DFT results

With rev-vdW-DF2, we obtain for manganous bromide (C2/m) (pressurized to 0.5 GPa) a highest spin moment of any atom of 4.362 μB. In the lab, MnBr2 (trigonal, P-3m1) at ambient pressure shows an ordered moment of 5 μB (for Mn, 1.35 K). With GGA-PBEsol, we obtain for zinc-blende indium monoantimonide (F-43m) a Hill shear modulus of 20.83 GPa, an E_VRH of 53.84 GPa, a C11 of 61.66 GPa, a C12 of 34.01 GPa, a C44 of 27.42 GPa and a Poisson's ratio (Hill) of 0.292. As measured, it has a shear modulus of 22.1 GPa (isotropic average of measured elastic constants), a Young's modulus of 61.9 GPa (zincblende, isotropic polycrystal average), a C11 of 66.99 GPa (zincblende, single crystal, 300 K), a C12 of 36.7 GPa (ZnS type, single crystal, adiabatic), a C44 of 30.27 GPa (zinc blende, 300 K) and a Poisson's ratio of 0.27 (sphalerite). With PBE+rVV10L, we obtain for cubic tricesium antimonide (under uniaxial strain of -3% in the [110] direction) an effective mass of electrons of 0.15 m₀. With WC, we obtain for a two-dimensional (2D) nanosheet of indium(II) selenide (biaxial in-plane strain ε = -2%) a calculated smallest valence-to-conduction band gap at the same k-point of 1.750 eV.